| Compound | Symmetry | Case | Theory | Remark | Result | expt. |
|---|---|---|---|---|---|---|
| Au2AsPO8 | C2 | +2.4% uniaxial strain along [010] | DFT (r2SCAN) | - | lowest q = 0 optical phonon frequency ν_opt (minus sign if imaginary) 90.84 cm^-1; relative permittivity εr (electronic contribution, averaged over directions) 3.909; directionally averaged long-wavelength refractive index 1.977 | - |
| LuGaO3 | Imma | - | hybrid DFT (HSE06) | - | cell volume per atom 11 Å³ per atom | - |
| SrLa2S2F4 | I4/mmm, no. 139 | (001) in-plane biaxial strain of -0.5% | DFT (r2SCAN) | without LO-TO splitting | top zone-centre optical mode 382 cm^-1 | - |
| ZrV4W | F-43m, no. 216 | lattice fixed to that of TiV4W | DFT (r2SCAN) | - | room-temperature resistivity 113 uOhm cm | - |
| TlNbO4 | Pnc2 | - | r2SCAN+D3(BJ)-ATM | - | lowest q = 0 optical phonon frequency ν_opt (minus sign if imaginary) 89.00 cm^-1; relative permittivity εr (electronic contribution, averaged over directions) 5.756; directionally averaged long-wavelength refractive index 2.399 | - |
| ordered In0.5Al0.5Cl3 | C2, no. 5 | - | rVV10 | - | hole eff. mass (directional harmonic avg.) 2.071 m_e; isotropic shear modulus μ (Hill approximation) 9.96 GPa; isotropic Young's modulus in the Voigt–Reuss–Hill (VRH) scheme 25.63 GPa; Voigt-Reuss-Hill Poisson ratio ν_VRH 0.287 | - |
| TiSi3C4 | R3m, no. 160 | - | r2SCANh | - | computed band-gap energy 1.9 eV | - |
| cubic ZrO2 | Fm-3m | - | SCAN+rVV10 | doubtful: it includes the strain energy of another functional's geometry | total energy with respect to the P21/c structure 44.81 meV per atom | - |
| YCu | P63/mmc | on the lattice of YPt | DFT-PBEsol | - | electronic density of states near the Fermi level (within about 0.2 eV) 1.564 states/eV per atom; average Fermi velocity 2.252 10⁵ m/s; largest local spin magnetic moment μ_spin 0.000 μB | - |
| SrIrRhO6 | P312 | - | DFT (r2SCAN) | without LO-TO splitting | top zone-centre optical mode 690 cm^-1 | - |
| VMnIn2 | F-43m, no. 216 | - | rSCAN | - | electronic density of states near the Fermi level (within about 0.2 eV) 0.978 states/eV per atom; average Fermi velocity 3.292 10⁵ m/s; spin polarization near the Fermi level 13.51 %; largest local spin magnetic moment μ_spin 4.037 μB | - |
| MgTi | P-6m2, no. 187 | - | r2SCAN+rVV10 | - | electronic density of states near the Fermi level (within about 0.2 eV) 0.688 states/eV per atom | - |
| NaSr2AcSe4 | P2/m, no. 10 | - | DFT (r2SCAN) | - | hole eff. mass (directional harmonic avg.) 0.746 m_e; highest Gamma-point phonon wavenumber of the calculated cell 166.9 cm^-1 | - |
| Ti2InGa | P4/mmm | - | WC | - | cell volume per atom 17 Å³ per atom | - |
| CoPdNi4 | F-43m, no. 216 | - | MACE-MPA-0 (machine-learned potential) | - | incompressibility 198 GPa | - |
| scheelite-type scandium vanadate | - | (001) in-plane biaxial strain of -1.5% | DFT (r2SCAN) | - | computed band-gap energy 2.8 eV | unstrained ScVO4 (I41/amd): optical gap = 3.49 eV (77 K, lowest band of the luminescence excitation spectrum) |
| Pt2NiPdSi2 | P-4m2, no. 115 | - | HSEsol+SOC | - | computed band-gap energy 0.0 eV | - |
| Cs2RbBi3Te2SSe3 | P1 | - | DFT (r2SCAN) | - | electron effective mass 0.20 m_e | - |
| MgHgZn2S4 | R3m | - | DFT (LDA) | - | computed minimum direct band gap 0.843 eV | - |
| Co2AlGe | P4/mmm | on the lattice of Co2AlSi | optB88-vdW | - | total magnetic moment per atom 0.3 μ_B/atom | - |
| ordered In0.75Al0.25P0.75Sb0.25 | R3m, no. 160 | - | PET-OMat-S (machine-learned potential) | - | cell volume per atom 27 Å³ per atom | - |
| V3IrPt2 | C2/m, no. 12 | - | DFT (r2SCAN) | - | computed band-gap energy 0.0 eV | - |
| KSnFI2 | P21/m, no. 11 | (001) in-plane biaxial strain of -3% | r2SCAN+D3(BJ) | - | maximum distance from I to its first-shell neighbors 3.151 Å; strain along the (001) plane normal 2.954 % | - |
| ordered Ga0.2Al0.8P | R3m, no. 160 | - | GAM | - | cell volume per atom 21 Å³ per atom | - |